Computed values

K2Zn3Te4 (Ibam) | r2SCAN+rVV10 | volume: 30.9 A^3/atom
Ni3Pt2Sn4 (P3m1) | r2SCAN | volume: 17.4 A^3/atom
one-dimensional long-period superstructure PdCu3 (P4/mmm) | r2SCAN | volume: 12.4 A^3/atom; vs lab value: PdCu3 (P4mm): volume 12.61 Å³/atom (diffraction)
NaAg7Cr8Hf8S32 (Fmm2) | r2SCAN | volume: 20.5 A^3/atom
BaBiO2(NO3) (Cm) | r2SCAN | volume: 16.6 A^3/atom
CoPt7N16 (R-3) | r2SCANh | volume: 9.1 A^3/atom
Ca3Ag3Ga8 (Immm) | r2SCAN | volume: 19.4 A^3/atom
Ga2Ge2O7 (P21/c) | r2SCAN | volume: 12.0 A^3/atom